{"compound": "ordered Sn0.5Si0.5O2", "space_group": "#119", "method": "DFT (PBEsol)", "remark": "doubtful", "reciprocal of the direction-averaged inverse hole effective mass [m_e]": 2.835}
{"compound": "theta-aluminum oxide", "space_group": "#12", "system": "+2.4% axial strain in the [001] direction", "method": "DFT (PBEsol)", "lattice constant a [Å]": 11.65, "b [Å]": 2.921, "lattice constant c [Å]": 5.772, "density [g cm⁻³]": 3.567, "mean NN distance [Å]": 1.796, "minimum first-shell coordination distance d_min of Al [Å]": 1.763, "measured": "Al2O3 (C2/m): a = 11.86, c = 5.63 Å (powder, X-ray diffraction, on the paper's own axes); unstrained Al2O3 (θ, C2/m): density 3.69 g/cm³"}